DFT results

Compound & Symmetry & expt. & Functional & Result \\
\hline
LiMnSb & F-43m, cubic & - & r²SCAN+rVV10 & calculated lowest direct bandgap 1.08 eV \\
KFe(SO4)2 & C2/m & volume = 13.74 Å³/atom (diffraction) & r²SCAN+U & volume per atom 13.8 A^3/atom \\
Mo5P3S2 & P-6m2 & - & PBE & shear modulus G 113.6 GPa; elastic modulus 289 GPa \\
SrCaO$_2$ & R-3m, rhombohedral & - & r²SCAN+rVV10 & volumetric mass density 4.34 g/cm3; energy relative to the most stable decomposition products 28 meV atom⁻¹; cohesive energy of the solid 5.60 eV/atom \\
C15 ZrV2 & Fd-3m & - & PBE & formation energy 0.04 eV/atom \\
CePt$_2$Al$_2$ & P4/nmm, tetragonal & - & r2SCAN & volume per atom 19.0 A^3/atom \\
KTaCl6 & I-4 & - & G0W0 with the Bethe-Salpeter equation (from r²SCAN) & calculated optical band gap (G0W0-BSE) 3.42 eV; lowest direct exciton energy (G0W0+BSE) 3.44 eV; calculated exciton binding energy E$_b$ accounted for in the optical band gap 1.88 eV \\
CuTiF$_6$ & P4/mmm, tetragonal & - & HSE06 & maximum local magnetic moment 0.81 Bohr magnetons; volume magnetization μ$_{0M}$ 0.00 T \\